Calculated properties

Within r2SCAN+rVV10, for the best-conducting or the mean polarisation, PbBiTe4 (P2/m) (remark: above a zero of ε1 at 5.65 eV that is too damped to count) is found to have an energy of the first plasmon for the polarisation of highest conductivity or averaged over polarisations of 15.72 eV. CsNaTe (P4/nmm) was studied in HSE06, where its computed bandgap energy equals 2.90 eV. LiCaN (P4/nmm) was studied in r²SCAN, where its formation energy from the elements equals -0.70 eV/atom. When LiCaN (Pnma) is measured, the formation enthalpy is -217 kJ/mol, or -0.749 eV/atom (powder, high-temperature oxide melt drop solution calorimetry). Ni₅O₂(OH)₆ (Im3̄m) was studied in r²SCAN, where its cell volume per atom equals 7.4 A^3/atom.